At the MACE-MPA-0 (machine-learned potential) level, Fe₁₇Th₂ (#166) shows a shear modulus (Hill average) of 52.26 GPa, a Young's modulus (Hill average) of 137.2 GPa, an elastic constant C11 of 183.5 GPa, an elastic constant C12 of 94.59 GPa, an elastic constant C13 of 84.16 GPa and an elastic constant C33 of 208.3 GPa.

At the GGA-PBE level, Zn₂STe (#156) shows a shear modulus (Hill average) of 20.71 GPa, a Young's modulus (Hill average) of 54.05 GPa, an elastic constant C11 of 74.26 GPa, an elastic constant C12 of 31.81 GPa and an elastic constant C13 of 27.48 GPa.

According to SevenNet-0+D3(BJ) (machine-learned potential), CdI2-type anhydrous magnesium chloride has a shear modulus (Hill average) of 11.71 GPa, a Young's modulus (Hill average) of 29.26 GPa, an elastic constant C11 of 65.67 GPa, an elastic constant C12 of 16.53 GPa, an elastic constant C13 of 4.62 GPa and an elastic constant C33 of 21.56 GPa.

According to PET-OMAD-S (machine-learned potential), Bi₂AlGa (#115) has a shear modulus (Hill average) of 19.75 GPa, a Young's modulus (Hill average) of 51.16 GPa, an elastic constant C11 of 72.15 GPa, an elastic constant C12 of 20.02 GPa, an elastic constant C13 of 33.05 GPa and an elastic constant C33 of 58.51 GPa.

At the PET-OMat-S (machine-learned potential) level, HgCdSTe (#156) shows a shear modulus (Hill average) of 8.95 GPa, a Young's modulus (Hill average) of 24.94 GPa, an elastic constant C11 of 52.95 GPa, an elastic constant C12 of 33.65 GPa, an elastic constant C13 of 27.29 GPa and an elastic constant C33 of 71.60 GPa.

At the PET-MAD-S 1.6+D3(BJ) (machine-learned potential) level, SnPbBa₂F₈ (#99) shows a shear modulus (Hill average) of 20.32 GPa, a Young's modulus (Hill average) of 52.12 GPa, an elastic constant C11 of 108.2 GPa, an elastic constant C12 of -0.64 GPa, an elastic constant C13 of 29.95 GPa and an elastic constant C33 of 42.02 GPa.

According to PET-OMAD-S (machine-learned potential), ZnHgCdTe₃ (#44) has a shear modulus (Hill average) of 15.56 GPa and a Young's modulus (Hill average) of 41.64 GPa.

According to PET-OMat-S (machine-learned potential), Al₄NiCu₃ (#146) has a shear modulus (Hill average) of 23.78 GPa, a Young's modulus (Hill average) of 67.06 GPa, an elastic constant C11 of 150.2 GPa, an elastic constant C12 of 111.2 GPa, an elastic constant C13 of 109.5 GPa and an elastic constant C33 of 158.7 GPa.

At the vdW-DF-cx level, ZnCdS₂ (#156) shows a shear modulus (Hill average) of 21.80 GPa, a Young's modulus (Hill average) of 59.08 GPa, an elastic constant C11 of 93.33 GPa, an elastic constant C12 of 55.15 GPa and an elastic constant C13 of 48.57 GPa.

At the PET-MAD-S 1.6 (machine-learned potential) level, cubic BaZrO3 (Pm-3m) shows a shear modulus (Hill average) of 99.07 GPa, a Young's modulus (Hill average) of 244.3 GPa, an elastic constant C11 of 312.6 GPa, an elastic constant C12 of 72.50 GPa, an elastic constant C44 of 87.12 GPa and a Poisson's ratio (Hill average) of 0.233. In the lab, BaZrO3 (Pm-3m) shows a shear modulus of 103 GPa (cubic perovskite), a Young's modulus of 240.5 GPa (polycrystal, 96% dense, 298 K) and a Poisson's ratio of 0.31.

According to r²SCAN, zinc telluride (#180) has a shear modulus (Hill average) of 30.31 GPa, a Young's modulus (Hill average) of 76.67 GPa, a Poisson's ratio (Hill average) of 0.265, a longitudinal speed of sound in a polycrystal of 3.915 km/s, a transverse speed of sound in a polycrystal of 2.214 km/s and an elastic Debye temperature of 247.7 K. Experiment gives ZnTe (F-43m) a shear modulus of 23.5 GPa, a Young's modulus of 61.1 GPa, a Poisson's ratio of 0.3, a longitudinal speed of sound of 3.8 km/s (298 K) and a Debye temperature of 225 K (from low-temperature elastic constants, on a single crystal).

At the PET-OMat-S (machine-learned potential) level, NbMnB (P-62m) shows a shear modulus (Hill average) of 173.1 GPa, a Young's modulus (Hill average) of 424.0 GPa, an elastic constant C11 of 475.2 GPa, an elastic constant C12 of 141.8 GPa, an elastic constant C13 of 157.6 GPa and an elastic constant C33 of 446.8 GPa.